First-principles data

We ran HSE06 on Cs2Na2HfS4 [C222] and found that its computed bandgap is 3.9 eV.
When InAl4As4Sb [R3m] (-0.5% biaxial strain in the (0001) plane) is calculated with r2SCAN, the volume per atom is 25 Å3/atom.
We ran PBEsol on Co4InSn2Sb [I4/mmm] and found that its formation energy from the elements is 0.3 eV per atom.
When SiHF3 [P6_3] (at 2 GPa) is calculated with LDA, the computed min. direct gap is 8.524 eV.
When Pb2SnS3 [Pmmn] (-1% biaxial strain in the (001) plane) is calculated with GW (G0W0@r2SCAN), the computed bandgap is 1.2 eV.
When SnPt2Se6 [C2/m] is calculated with r2SCAN+rVV10, the volume per atom is 24 Å3/atom.
When MgCd2Sn2S5 [R-3m] is calculated with r2SCAN, the C13 is 51.60 GPa, the C33 is 112.5 GPa, the C44 is 35.30 GPa, the Poisson's ratio (Voigt–Reuss–Hill average) is 0.303, the longitudinal wave velocity of the polycrystalline aggregate is 4.780 km/s and the isotropic aggregate VS is 2.541 km/s.
When Fe3Ga2Si4 [Cmcm] (on the lattice of Fe3Al2Si4) is calculated with r2SCAN, the computed bandgap is 0.0 eV.
When NbSe2 [P6_3mc] (-1% uniaxial strain along [11-20]) is calculated with GFN1-xTB (tight binding) (remark: doubtful: it relaxed to a cell whose proportions differ from the given one's by over 8%), the DOS near EF (about ±0.4 eV) is 1.115 states/eV per atom, the total energy per atom referenced to zero strain is 0.171 meV per atom and the stress along the uniaxial loading direction (positive for tension) is -0.483 GPa.
Experimentally, SiC (R3m) has a volume of 10.33 Å³/atom (diffraction). We ran PET-MAD-S 1.6+D3(BJ) (machine-learned potential) on 4H-SiC (started as P63mc) and found that its volume per atom is 10 Å3/atom.
When CeCu3B2 [P6/mmm] is calculated with r2SCAN, the DOS near EF (about ±0.2 eV) is 0.966 states/eV per atom.
When ZrTiSe4 [P2/m] (-1% biaxial strain in the (001) plane) is calculated with HSE06+D3(BJ), the computed bandgap is 0.0 eV.